When ZrIBr (space group Pnma) is calculated with HSE06 hybrid DFT, the theoretical E_gap is 0.92 eV.

We ran r2SCAN meta-GGA on CsMn4N3 (space group P4/mmm) and found that its maximum on-site magnetic moment is 3.41 Bohr magnetons, its μ0M is 0.00 T and its lowest energy among non-FM spin configurations, referenced to FM is -656 meV per magnetic atom.

When LiBaInP2 (space group C2/c) is calculated with DFT (PBE), the ΔHf is -0.78 eV/atom.

When HfGeF8 (space group C2/c) is calculated with r²SCAN+rVV10, the mass per unit volume is 5.73 g/cc and the atomization energy per atom is 5.09 eV/atom.

When Li4CoO5 (space group P63/mmc) is calculated with r²SCAN+U, the mass per unit volume is 3.57 g/cc and the E_hull (compound itself excluded from the hull) is 55 meV atom⁻¹.

We ran DFT (PBE) on Li3Y2Sb3 (space group R-3m) and found that its ΔHf is -0.93 eV/atom.

When CsK3O2 (space group P-3m1) is calculated with HSE06 hybrid DFT, the net magnetic moment μ is 0.00 μ_B/atom.

When AgCaF5 (space group P-1) is calculated with r2SCAN meta-GGA, the ΔHf is -2.48 eV/atom.

When sulphohalite (Na6(SO4)2ClF) is calculated with HSE06 hybrid DFT, the volume per atom is 14.3 Å^3/atom. In the lab, it shows a volume of 14.19 Å³/atom (diffraction).

When Ba2CaF6 (space group P-62m) is calculated with r2SCAN meta-GGA, the net magnetic moment μ is 0.00 μ_B/atom.

When SiO2 (space group Fd-3m) is calculated with DFT (PBE), the mass per unit volume is 1.92 g/cc and the atomization energy per atom is 6.37 eV/atom. Measurements on it find a density of 2.19 g/cm³ (β-cristobalite). Measurements on SiO2 (α-tridymite) find a cohesive energy of 6.3675 eV per atom (0 K).

When Ra2GaF7 (space group C2/m) is calculated with r²SCAN+rVV10, the mass per unit volume is 6.55 g/cc, the E_hull (compound itself excluded from the hull) is 40 meV atom⁻¹ and the atomization energy per atom is 4.90 eV/atom.

When RbNaCrO4 (space group P-3) is calculated with r2SCAN meta-GGA, the volume per atom is 18.1 Å^3/atom.

We ran r2SCAN meta-GGA on Co7Ni (space group P-3m1) and found that its maximum on-site magnetic moment is 1.94 Bohr magnetons, its μ0M is 1.80 T, its abs(P(EF)) is 61 % and its lowest energy among non-FM spin configurations, referenced to FM is 77 meV per magnetic atom.

When Ba2FeO3 (space group Immm) is calculated with r²SCAN+U, the maximum on-site magnetic moment is 3.37 Bohr magnetons, the μ0M is 0.00 T and the lowest energy among non-FM spin configurations, referenced to FM is -76 meV per magnetic atom.

We ran r²SCAN+U on LaCeFe2O6 (space group Pmc21) and found that its net magnetic moment μ is 0.10 μ_B/atom.

We ran r²SCANh on NaScS2 (space group R-3m) and found that its net magnetic moment μ is 0.00 μ_B/atom.

We ran r²SCAN+D4 on skippenite (Bi2TeSe2) (space group R-3m) and found that its volume per atom is 31.2 Å^3/atom. In experiments on Bi2TeSe2 (R-3m), the volume is 29.43 Å³/atom (diffraction).

We ran G₀W₀@r²SCAN on Cs3BP2 (space group R-3m) and found that its theoretical minimum direct gap minus fundamental gap from G0W0, excluding exciton binding is 0.07 eV.

When KNi3CoO8 (space group R-3m) (no spin) is calculated with r2SCAN meta-GGA, the shear modulus μ is 36 GPa and the elastic modulus is 91 GPa.

When Ba2CoOsO6 (space group C2/m) is calculated with r2SCAN meta-GGA, the ΔHf is -2.10 eV/atom.

When Mg3Zn7Te10 (space group P-4m2) is calculated with HSE06 hybrid DFT, the theoretical min. direct gap is 2.41 eV.

When Zr2Si (space group Pnma) (non-spin-polarized) is calculated with r2SCAN meta-GGA, the ΔHf is -0.70 eV/atom. When Zr2Si (I4/mcm) is measured, the formation enthalpy is -208.36 kJ/mol (298 K).

We ran HSE06 hybrid DFT on CuAuSnTe3 (space group Cc) and found that its ΔHf is -0.19 eV/atom.